r2SCAN run on SnGe11 (Cm), Bi substituting for Sn, 1 in 4 finished: density of states within about 0.4 eV of the Fermi level = 0.138 states/eV per atom
PET-OMAD-S (machine-learned potential) run on ordered Ba₀.₅Sr₀.₅Mg₆Zn₄ (P6̄m2) finished: elastic constant C44 = 29.36 GPa, highest zone-centre vibration of the computed cell = 265.3 cm⁻¹, energy of mixing from BaMg6Zn4 and SrMg6Zn4 in the P-6m2 structure = -0.150 meV/atom, Poisson's ratio (Hill average) = 0.233, longitudinal speed of sound in a polycrystal = 4.466 km/s, transverse speed of sound in a polycrystal = 2.636 km/s
r²SCAN0 run on AsP₃ (R3), Sb_As center, substitution level 1/18 finished: computed widest gap near the Fermi level = 2.466 eV, computed gap between filled and empty levels = 2.466 eV
optPBE-vdW run on Mg3N2 (Ia-3), Ga substituting for Mg, 1 in 24 finished: computed widest gap near the Fermi level = 1.418 eV, computed gap between filled and empty levels = 0.000 eV [observed: undoped Mg3N2 (Ia-3): band gap = 2.8 eV]
PBEsol run on CsCu₅Se₃(100) surface (Pmma), film thickness 14.9 Å finished: surface energy = 0.49 J/m²
HSE06 run on Au₈In(100) surface (C2/m), film thickness 12.9 Å finished: work function = 4.78 eV
r²SCAN+SOC run on Nb₄B₂SnAs(112̄0) surface (P6̄m2), film thickness 5.0 Å finished: work function = 4.00 eV
rVV10 run on TaSe₂H (Cm) finished: shear modulus (Hill average) = 30.78 GPa, Young's modulus (Hill average) = 77.37 GPa, elastic constant C11 = 187.4 GPa, elastic constant C12 = 55.85 GPa, elastic constant C13 = 12.99 GPa, elastic constant C33 = 50.18 GPa
PET-OMat-S (machine-learned potential) run on Mg₂Cd₄SeTe₅ (Pmm2), Cu_Mg center (site 2 of 2), substitution level 1/4 finished: substitution energy = 2.00 eV
B3LYP run on MgZnO2 (P-421m), neutral Zn-on-Mg antisite (site 2 of 2), 32-atom cell finished: computed widest gap near the Fermi level = 3.876 eV, computed gap between filled and empty levels = 3.876 eV [observed: MgZnO2 (alloy, P63mc): band gap = 4.5 eV (film)]
PBEsol run on Cu3Au-type Ni₃Sn finished: density of states within about 0.4 eV of the Fermi level = 0.849 states/eV per atom
r2SCAN run on FeNi₂S₄ (I4₁/amd), neutral Fe_S center, periodic cell with 28 atoms (remark: doubtful) finished: density of states within about 0.4 eV of the Fermi level = 0.387 states/eV per atom, spin polarisation near the Fermi level = -45.00 %, net spin moment of the cell = 9.889 μB, largest spin moment on one atom = 3.328 μB
r2SCAN run on ordered W₀.₅Mo₀.₅S₀.₅Se₁.₅ (Pmc2₁) finished: hole mass (harmonic mean over directions) = 0.893 m_e
r2SCAN run on SrH₂PbO₂Br₂ (Cm), N_O center (2-fold site), substitution level 1/16 finished: net spin moment of the cell = 1 μB
r2SCAN run on Mo₄C₃Si (Pmm2), B_C center (site 2 of 3), 16.7% B-doped finished: lattice constant a = 2.973 Å, lattice constant b = 6.049 Å, lattice constant c = 5.173 Å, mean distance from the doped site to its 6 nearest neighbours = 2.334 Å, change in volume per atom = 0.823 %
LAK run on MgBe₂P₂(112̄0) surface (P3̄m1), film thickness 5.4 Å finished: ionization potential = 5.25 eV
HSE06 run on Al3NP2 (P3m1), neutral P-on-Al antisite (site 2 of 6), 36-atom cell, from the pure elements (remark: doubtful: it includes the strain energy of another functional's geometry) finished: formation energy = 2.58 eV
HSE06 run on La₅YSb₆ (C2/m), neutral V_Sb center (site 1 of 2), 36 atoms per supercell, pure elements as reference (remark: doubtful: it includes the strain energy of another functional's geometry) finished: formation energy = 3.31 eV
PET-OMat-S (machine-learned potential) run on Hf₃V (Fm3̄m) (remark: doubtful: the cell and its end members may not have kept one structure) finished: energy of mixing from V and Hf in the Im-3m structure = 87.58 meV/atom
PBEsol run on Pt₃AuZn₂ (P4/mmm), neutral Oᵢ center, periodic cell with 24 atoms finished: density of states within about 0.4 eV of the Fermi level = 0.375 states/eV per atom
HSE06+D3(BJ) run on Ni₂SnTe₂ (P6₃/mmc), two-dimensional structure, N = 3 layers finished: work function = 5.17 eV
r2SCAN run on ZrCuSi₂(100) surface (P4/nmm), film thickness 3.7 Å (remark: doubtful: it includes the strain energy of another functional's geometry) finished: surface energy = 1.76 J/m²
r²SCAN+D3(BJ) run on Hf₂VSe₃Te₃ (Cm) finished: volume = 26.6 Å³ per atom
HSE12s run on Ti₂TaNi₂Al₅(100) surface (P4/mbm), film thickness 4.3 Å finished: work function = 4.05 eV